Computed values

Crystal; Space group; Case; Theory; Remark; Ionization potential [eV]; experiment
low cristobalite (SiO2); -; (001) face, d_slab = 5.3 Å; LDA; -; 8.0; SiO2 (amorphous): ionisation energy = 9.4 eV
GaN; -; (110) film, about 11 Å thick; PBE0@PBE; -; 7.0; -
ordered BiSbSe0.5S0.5Te2; -; V_Te^{×} (site 4 of 4) in a sheet, 20-atom simulation cell; r2SCAN+D3(BJ); doubtful; 5.4; -
ordered Sn0.5Ge0.5S2; -; Al_Ge in a sheet, 25% Al-doped; HSE06; doubtful; 7.1; -
InGaAsBi(11-20) slab; R3m; d_slab = 11.0 Å; PBE; -; 4.3; -
YSc2N3(110) slab; I4/mmm; d_slab = 9.3 Å; RPBE; -; 2.7; -
ordered Hg0.8Zn0.2Te(11-20) slab; R3m; d_slab = 9.1 Å; PBEsol; -; 5.0; -
zinc-blende CdS; F-43m; (110) surface, 16.7 Å film; PBE; -; 6.0; CdS (phase not stated): ionisation energy = 6.7 eV (single crystal, (110) face, 1x1 surface)
ScGaAlN3(010) slab; Imm2; d_slab = 6.6 Å; optB88-vdW; -; 4.7; -
ordered In0.5Al0.5As0.5P0.5(11-20) slab; P3m1; d_slab = 8.2 Å; PBEsol; -; 5.4; -
ordered PbS0.5Se0.5(11-20) slab; R-3m; d_slab = 8.6 Å; LDA; -; 4.8; -
ZB GaAs(110) slab; -; d_slab = 16.1 Å; PBE+D3(BJ); -; 4.9; ionisation energy = 5.47 eV ((110) face, 300 K, photoelectric threshold)
Hg4ZnSe5; R3m; (11-20) surface, 6.4 Å film; RPBE; -; 5.1; -
GaSb; -; slab cut parallel to the (10-10) plane, ~8 Å thick; PBEsol; -; 4.6; -
CaMgC2N4(010) slab; C2/m; d_slab = 3.4 Å; PBE; -; 5.7; -
tungstenite (WS2); P6_3/mmc; nanosheet, 5L; rev-vdW-DF2; -; 5.4; WS2 (R3m): ionisation energy = 5.74 eV (film, 1 layer)
ordered In0.4Ga0.4Al0.2Sb(11-20) slab; R3m; d_slab = 9.0 Å; BLYP; -; 4.2; -
In2AlGaSe2Te2; -; sheet; PBE0@PBE; doubtful; 5.8; -
LaYO3; R32; (10-10) surface, 5.2 Å film; HSE06@PBE; -; 5.2; -
ordered ZrSSe0.5Te0.5; Pm; nanosheet, 1-layer slab; r2SCAN+D3(BJ)-ATM; -; 5.3; -
SnSSe; C2/m; nanosheet, 2L; LDA; -; 6.2; -
Nb2Se3; P21/m; (010) surface, 5.2 Å film; PBE; -; 4.7; -
rhombohedral GeTe(11-20) slab; -; d_slab = 6.3 Å; PBEsol; -; 5.0; -
BeO; P42/mnm; (001) surface, 12.1 Å film; RPBE+D3; -; 6.6; -